Computed values

formula	symmetry	method	result	measured
Mg2NF	I41/amd	r²SCAN	pressure coefficient of the band gap dE_g/dP 40.2 meV/GPa; theoretical slope of Eg versus the natural logarithm of volume -4.28 eV; theoretical V(∂Eg^dir/∂V) -4.18 eV; B 106 GPa	-
magnesium selenide (MgSe)	I4/m	r2SCAN+rVV10	pressure coefficient of the band gap dE_g/dP 87.8 meV/GPa; theoretical slope of Eg versus the natural logarithm of volume -3.20 eV; theoretical V(∂Eg^dir/∂V) -3.20 eV; B 36.4 GPa	MgSe (Fm-3m): bulk modulus = 62.8 GPa (powder, energy-dispersive X-ray diffraction under pressure)
Pd3Ca2O8	R-3m	r²SCAN	pressure coefficient of the band gap dE_g/dP -0.2 meV/GPa; theoretical slope of Eg versus the natural logarithm of volume 0.02 eV; theoretical V(∂Eg^dir/∂V) -0.19 eV; B 127 GPa	-
Au2BaSiTe4	I222	r2SCAN+rVV10	pressure coefficient of the band gap dE_g/dP -233 meV/GPa; theoretical slope of Eg versus the natural logarithm of volume 6.13 eV; theoretical V(∂Eg^dir/∂V) 6.13 eV; B 26.3 GPa	-
MoBaTeO5F2	P21/c	r²SCAN	pressure coefficient of the band gap dE_g/dP -57.2 meV/GPa; theoretical slope of Eg versus the natural logarithm of volume 2.13 eV; theoretical V(∂Eg^dir/∂V) 2.13 eV; B 37.3 GPa	-
AlLi3Rb2O4	Ibam	r²SCAN	pressure coefficient of the band gap dE_g/dP 151 meV/GPa; theoretical slope of Eg versus the natural logarithm of volume -7.93 eV; theoretical V(∂Eg^dir/∂V) -8.39 eV; B 52.4 GPa	-
V6O7F5	P1	r2SCAN+U	pressure coefficient of the band gap dE_g/dP -13.4 meV/GPa; theoretical slope of Eg versus the natural logarithm of volume 2.35 eV; theoretical V(∂Eg^dir/∂V) 2.72 eV; logarithmic volume derivative of the magnetic moment 0.17; B 176 GPa	-
Pd4Te3Br4	P-1	r2SCAN+rVV10	pressure coefficient of the band gap dE_g/dP -65.9 meV/GPa; theoretical slope of Eg versus the natural logarithm of volume 1.46 eV; B 22.1 GPa	-
CaSr2Ba3S6	C2/m	r2SCAN+rVV10	pressure coefficient of the band gap dE_g/dP -38.0 meV/GPa; theoretical slope of Eg versus the natural logarithm of volume 1.94 eV; theoretical V(∂Eg^dir/∂V) 2.12 eV; B 51.0 GPa	-
Na4B2O5	C2/c	r²SCAN	pressure coefficient of the band gap dE_g/dP 109 meV/GPa; theoretical slope of Eg versus the natural logarithm of volume -5.68 eV; theoretical V(∂Eg^dir/∂V) -5.79 eV; B 52.2 GPa	-
ZnYAsO	R-3m	r²SCAN	pressure coefficient of the band gap dE_g/dP 14.9 meV/GPa; theoretical slope of Eg versus the natural logarithm of volume -1.47 eV; theoretical V(∂Eg^dir/∂V) -1.66 eV; B 98.5 GPa	-
ZnSnS2O8	R-3	r²SCAN	pressure coefficient of the band gap dE_g/dP 95.4 meV/GPa; theoretical slope of Eg versus the natural logarithm of volume -6.57 eV; theoretical V(∂Eg^dir/∂V) -9.26 eV; B 68.9 GPa	-
Bi2Mg2Ba	I4/mmm	r2SCAN+rVV10	pressure coefficient of the band gap dE_g/dP -66.0 meV/GPa; theoretical slope of Eg versus the natural logarithm of volume 2.36 eV; theoretical V(∂Eg^dir/∂V) 2.69 eV; B 35.7 GPa	-
CaBiO2Cl	P21/m	r²SCAN	pressure coefficient of the band gap dE_g/dP -32.0 meV/GPa; theoretical slope of Eg versus the natural logarithm of volume 1.47 eV; theoretical V(∂Eg^dir/∂V) -1.24 eV; B 46.0 GPa	-
Ti2CaO4	Pmmn	r2SCAN+U	pressure coefficient of the band gap dE_g/dP -30.9 meV/GPa; theoretical slope of Eg versus the natural logarithm of volume 3.85 eV; theoretical V(∂Eg^dir/∂V) 1.27 eV; logarithmic volume derivative of the magnetic moment 0.33; B 125 GPa	-
C10H18O4Pb	P-1	r2SCAN+rVV10	pressure coefficient of the band gap dE_g/dP 64.3 meV/GPa; theoretical slope of Eg versus the natural logarithm of volume -0.87 eV; theoretical V(∂Eg^dir/∂V) 0.36 eV; B 13.5 GPa	-